DFT results

With HISS+SOC, we obtain for Mg2Pb3S5 [I4/mmm, #139] a calculated smallest direct gap of 0.724 eV. Calculations on PbCd2Se2Te [P3m1, #156] with hybrid DFT (HSE06) yield a calculated smallest direct gap of 1.540 eV, an orientationally averaged effective hole mass (harmonic average) of 0.441 m₀ and an optical transition energy (median) of 4.526 eV. Calculations on alpha-GeSe [Pnma] (+1.5% uniaxial strain along [010]) with GW (G₀W₀@r2SCAN) yield a calculated smallest direct gap of 1.441 eV. Measurements on unstrained GeSe (Pnma) find a smallest direct gap of 1.15 eV (single crystal, room-temperature absorption). Calculations on C2H8ClN5O [P-1, #2] (at 6 GPa) with rVV10 yield a calculated smallest direct gap of 4.119 eV. Calculations on SnPbMgTe3 [P3m1, #156] (+3% uniaxial strain along [0001], other dimensions held) with hybrid DFT (HSE06) yield a calculated smallest direct gap of 1.061 eV, an energy relative to the unstrained structure of 5.715 meV per atom and a uniaxial stress (+ tensile, − compressive) of 1.873 GPa. Calculations on Ca2Al2Se5 [P-3m1] with HLE16 yield a calculated smallest direct gap of 1.322 eV. Calculations on SiGe [P-6m2, #187] (-0.75% biaxial strain in the (10-10) plane) with GW (G₀W₀@r2SCAN) yield a calculated smallest direct gap of 1.384 eV. With PBE0, we obtain for Mg4Sn3S7 [Imm2] a calculated smallest direct gap of 1.708 eV.